Calculated properties

[DFT (PBE)] magnesium carbonate (Pnma): energy of formation = -2.04 eV per atom [measured: MgCO3 (R-3c): formation enthalpy -1095.8 kJ/mol (298 K)]
[PBE+D3(BJ)] MoSSe (P-6m2), P-6m2 order with 5% unlike pairs: energy relative to the P3m1 order = 0.271 meV/atom
[revPBE+D3(BJ)] BiSb5Se3Te6, nanosheet, +0.75% uniaxial strain along a shortest lattice vector: ionization potential = 4.95 eV
[PBE+D3(BJ)] MoS2Se2Ta (P-6m2), -2% biaxial strain in the (0001) plane: density of states within about 0.2 eV of the Fermi level = 0.531 states/eV per atom, energy relative to the unstrained cell = 12.51 meV/atom, mean in-plane stress, positive in tension = -5.065 GPa
[DFT-LDA] luzonite-type In0.75Ga0.25As (P-43m), -1.5% uniaxial strain along [110]: density = 5.714 g/cm³, mean distance to the nearest neighbour = 2.510 Å, shortest distance from Ga to its first shell of neighbours = 2.453 Å, longest distance from Ga to its first shell of neighbours = 2.462 Å, mean transverse strain = 0.440 %
[GFN1-xTB (tight binding)] ordered Hf0.25Zr0.25Ti0.5S2 (Cmm2), +1% biaxial strain in the (001) plane (remark: doubtful: the gap is so narrow that the bands may be inverted): mean electron mass = 2.90 electron masses
[r2SCAN meta-GGA] ordered LiTa0.5Nb0.5O3 (R3), R3 order with 23% unlike pairs (remark: doubtful: it includes the strain energy of another functional's geometry): energy relative to the R3 order with 100% unlike pairs = 172.3 meV/atom
[DFT (PBEsol)] trigonal Te (P3121): lowest optical phonon at the zone centre (negative if imaginary) = 81.41 cm⁻¹
[DFT (PBE)] rocksalt cadmium monosulfide: density = 5.766 g/cm³, mean distance to the nearest neighbour = 2.750 Å, lattice constant a = 5.501 Å, mean distance from the Cd site to its 6 nearest neighbours = 2.750 Å [measured: a = 5.464 Å (powder); CdS (phase not stated): density 4.82 g/cm³ (single crystal, hexagonal, class 6mm)]
[PET-MAD-S 1.6 (machine-learned potential)] lead tin sulfide (Pb3Sn2S5) (C2/m), +1.12% shear strain between [100] and [010]: energy relative to the unstrained cell = -7.772 meV/atom, shear stress = 0.189 GPa
[DFT (PBEsol)] indium gallium phosphide (In5GaP6) (P3m1), +0.75% uniaxial strain along [0001]: mean electron mass = 0.05 electron masses
[DFT (PBE)] Hf2N4Si (Cc): computed smallest direct gap = 2.417 eV
[MACE-MPA-0 (machine-learned potential)] Ba8P4OH2 (I4/mmm): energy of formation = -1.08 eV per atom
[SevenNet-l3i5 (machine-learned potential)] NaSr2OsS6 (Fm-3m): energy of formation = -0.72 eV per atom
[PET-MAD-S 1.6 (machine-learned potential)] Nb2WMo2 intermetallic (C2/m): volume = 16.7 Å³ per atom
[r2SCAN meta-GGA] ordered K1.5Li1.5Bi (P-6m2): hole mass (harmonic mean over directions) = 0.319 m_e
[DFT (PBE)] lutetium aluminum oxide (Lu3AlO6) (Pm): mean electron mass = 0.35 electron masses
[DFT (PBE)] antifluorite dimagnesium germanide (Fm-3m): lattice constant a = 6.422 Å, density = 3.040 g/cm³, mean distance to the nearest neighbour = 2.781 Å [measured: a = 6.378 Å (300 K), density 3.08 g/cm³ (antifluorite)]
[r2SCAN meta-GGA] Na2TiWO6 (P4/mmm): density of states within about 0.2 eV of the Fermi level = 0.065 states/eV per atom
[DFT (PBE)] BaHfO6SnTi (F-43m): energy of formation = -2.78 eV per atom
[SevenNet-l3i5 (machine-learned potential)] ordered PbSnS1.5Se0.5 (Cm): lowest optical phonon at the zone centre (negative if imaginary) = 20.60 cm⁻¹
[MACE-MPA-0 (machine-learned potential)] CaNbO2S (P4/mmm), on the lattice of SrNbO2S: bulk modulus = 115 GPa
[HSE06@PBE] ordered W0.75Mo0.25O3 (Pmm2), -1.5% biaxial strain in the (001) plane: computed band gap = 2.02 eV
[DFT (PBEsol)] BiLiSeTe (Pmn21), +2% uniaxial strain along [001]: volume = 27.1 Å³ per atom